Calculated properties

CuAgGa2Br8 (C2) (at 1.5 GPa) was studied in DFT (r2SCAN), where its calculated lowest direct bandgap equals 2.170 eV.

Within HISS, CdO4Zn3 (R3m) is found to have a calculated lowest direct bandgap of 2.433 eV. Experiment gives CdO4Zn3 (alloy, P63mc) a band gap of 2.46 eV (film, near-band-edge luminescence).